According to PET-OMat-S+D3(BJ) (machine-learned potential), MgBiSbF12 (space group P1) (-1.5% biaxial strain in the (001) plane) has an atomic volume of 14.0 Å3/atom.

When SiBr4 (P21/c) is measured, the volume is 33.91 Å³/atom (147 K, diffraction). At the PET-OMAD-S+D3(BJ) (machine-learned potential) level, SiBr$_{4}$ (space group I$\bar{4}$2m) shows an atomic volume of 30.7 Å3/atom.

At the r2SCAN+SOC level, SrPt$_{2}$Cu$_{3}$ (space group P6/mmm) shows an atomic volume of 16.9 Å3/atom.

According to r2SCAN meta-GGA, Sc$_{2}$RuP (space group Amm2) has an atomic volume of 17.5 Å3/atom.

At the r2SCAN-L level, BeZn$_{3}$S$_{4}$ (space group Amm2) shows an atomic volume of 18.2 Å3/atom.

In the lab, unstrained Ti3Au (Pm-3m) shows a volume of 17.83 Å³/atom (diffraction). According to EAM (force field), Ti$_{3}$Au (space group P4/mmm) (+1% biaxial strain in the (001) plane) (remark: doubtful: it relaxed to a cell whose proportions differ from the given one's by over 8%) has an atomic volume of 18.1 Å3/atom.

According to HISS, V$_{5}$Au (space group Cmmm) has an atomic volume of 13.5 Å3/atom.

At the r2SCAN meta-GGA level, CdMgSTe (space group Pmm2) shows an atomic volume of 28.8 Å3/atom.

At the PBEsol+D3 level, La$_{2}$AuSi (space group Pmmm) shows an atomic volume of 24.3 Å3/atom.

According to DFT-LDA, IrNiSi4 (space group R-3m) has an atomic volume of 13.9 Å3/atom.

In the lab, BiF3 (Fm-3m) shows a volume of 12.10 Å³/atom (295 K, diffraction). According to PET-MAD-S 1.6 (machine-learned potential), BiF$_{3}$ (space group Cmcm) has an atomic volume of 13.5 Å3/atom.

At the r2SCAN+D3(BJ) level, TaNbP2O10 (space group Amm2) shows an atomic volume of 13.4 Å3/atom.

According to SCAN, TaPd (space group P4/nmm) (-0.8% uniaxial strain along [100]) has an atomic volume of 16.1 Å3/atom.

According to M06-SX, Cd$_{3}$SSe$_{2}$ (space group P3m1) has an atomic volume of 27.5 Å3/atom.

Experiment gives VRu (Pm-3m) a volume of 13.50 Å³/atom (diffraction). At the BLYP level, B2 VRu (space group Pm$\bar{3}$m) shows an atomic volume of 14.1 Å3/atom.

At the r2SCAN+D3(BJ)-ATM level, Sr4N2HCl (space group R-3m) shows an atomic volume of 21.1 Å3/atom.